DFT results

triclinic Tl3AsTe3 (space group P1) / r2SCAN+rVV10 / calculated VBM–CBM gap 0.54 eV
Bi2OS2 (space group P4/nmm) / evGW0 / calculated VBM–CBM gap 1.27 eV; vs lab value: band gap = 0.99 eV (tetragonal layered, CeOBiS2 type, powder, diffuse reflectance)
monoclinic Na3BP2 (space group C2/m) / DD-RSH-CAM / calculated VBM–CBM gap 2.67 eV
orthorhombic AlTh2SiN5 (space group Ima2) / HSE06 / calculated VBM–CBM gap 2.85 eV
BaMg2BiSb (space group Cmcm) / HSE06 / calculated VBM–CBM gap 0.81 eV
tetragonal Ag2HgI4 (space group I-4) / r²SCAN / calculated VBM–CBM gap 1.59 eV; vs lab value: Ag2HgI4 (I-4): band gap = 2.45 eV (nanostructure, diffuse reflectance)
W2MoTe2Se4 (space group Amm2) / HSE06 / calculated VBM–CBM gap 1.54 eV
wurtzite CoO (space group P63mc) / r2SCAN+U / calculated VBM–CBM gap 1.33 eV
SrC2O2N2 (space group R3c) / r²SCAN / calculated VBM–CBM gap 4.47 eV
tetragonal AuCl (space group I41/amd) / HSE06 / calculated VBM–CBM gap 2.32 eV
orthorhombic BaSr2SiO (space group Imma) / HSE06 / calculated VBM–CBM gap 0.55 eV
hexagonal KBaGe6 (space group P-6m2) / r2SCAN+rVV10 / calculated VBM–CBM gap 0.00 eV
hexagonal Sr3Ir(CN)3 (space group P63/m) / r²SCAN / calculated VBM–CBM gap 1.10 eV
tetragonal ordered Cd0.2Zn0.8Se (space group I-4m2) / HSE06 / calculated VBM–CBM gap 2.11 eV; vs lab value: Cd0.2Zn0.8Se (alloy, zincblende, F-43m): band gap = 2.37 eV (film, 300 K, spectroscopic ellipsometry)
cubic HfMo2Al (space group Fm-3m) / r²SCAN / calculated VBM–CBM gap 0.00 eV
Tl2ZnAlTe5 (space group Imm2) / r2SCAN+rVV10 / calculated VBM–CBM gap 0.00 eV
tetragonal TlAgCdSe2 (space group I-4m2) / an optimally tuned hybrid with spin-orbit coupling / calculated VBM–CBM gap 1.47 eV
rhombohedral ScOI (space group R-3m) / HSE06 with spin-orbit coupling / calculated VBM–CBM gap 1.81 eV
orthorhombic Ge2ON2 (space group Cmc21) / HSE06 / calculated VBM–CBM gap 4.50 eV
orthorhombic PaO2(IO3) (space group Pna21) / HSE06 / calculated VBM–CBM gap 4.90 eV
CsBr2Cl (space group P4/nmm) / r2SCAN+rVV10 / calculated VBM–CBM gap 1.96 eV
tetragonal MgCdSi2As4 (space group I-4) / HSE06 with spin-orbit coupling / calculated VBM–CBM gap 1.82 eV
cubic perovskite RbPbF3 / HSE06 / calculated VBM–CBM gap 3.87 eV
monoclinic AsPO4 (space group P21) / HSE06 / calculated VBM–CBM gap 5.69 eV
monoclinic Pb2SnClF5 (space group Cm) / HSE06 / calculated VBM–CBM gap 3.93 eV
zircon-type ScAsO4 (space group I41/amd) / an optimally tuned hybrid with spin-orbit coupling / calculated VBM–CBM gap 7.14 eV
tetragonal ZnBeBr4 (space group I-4) / HSE06 / calculated VBM–CBM gap 5.26 eV
triclinic LaBr4O2(ClO2) (space group P1) / r2SCAN+rVV10 / calculated VBM–CBM gap 1.32 eV
monoclinic UO2(SO3) (space group P21/m) / r²SCAN / calculated VBM–CBM gap 1.85 eV
rhombohedral LiGeBr3 (space group R3c) / HSE06 / calculated VBM–CBM gap 3.89 eV
K4Au2O (space group I4/mmm) / HSE06 / calculated VBM–CBM gap 1.55 eV
orthorhombic Li2La3O6 (space group Fmmm) / r²SCAN / calculated VBM–CBM gap 0.00 eV